{"compound": "BiAsO₄ (bismuth arsenate)", "space_group": "I4₁/a", "system": "-0.5% biaxial strain in the (110) plane", "expt.": "unstrained BiAsO4 (tetrarooseveltite, scheelite type, I41/a): refractive index = 2.2 (at 589 nm, mean index)", "method": "r2SCAN meta-GGA", "wavenumber of the lowest-lying optical phonon at the Brillouin zone centre (negative if imaginary) [cm⁻¹]": 77.59, "direction-averaged optical dielectric constant": 4.971, "directionally averaged long-wavelength refractive index": 2.230}
{"compound": "As2O3", "space_group": "P31c", "expt.": "As2O3 (P21/c): volume = 16.25 Å³/atom (100 K, diffraction)", "method": "DFT (PBEsol)", "V/N [Å^3/atom]": 15.0}